Simulation summary

Task: estimate the GW (G0W0 from r2SCAN) result for C14H4O12 in P-1.
Answer: computed smallest valence-to-conduction band gap at the same k-point 4.702 eV

Task: estimate the DFT-HSE06 result for InGeSb in Cm, #8.
Answer: volume 24.6 A^3/atom

Task: estimate the DFT-r2SCAN result for zircon-type lutetium orthovanadate (-1% uniaxial strain parallel to [110]).
Answer: volume 12.8 A^3/atom
Experimentally, unstrained LuVO4 (I41/amd) has a volume of 12.80 Å³/atom (298 K, diffraction).

Task: estimate the PET-OMAD-S+D3(BJ) (machine-learned potential) result for indium(I) bromide in Cmcm, #63 (-4.5% biaxial strain parallel to (010), zero out-of-plane strain).
Answer: strain energy E_s 27.20 meV per atom and mean in-plane normal stress in the tension-positive convention -3.830 GPa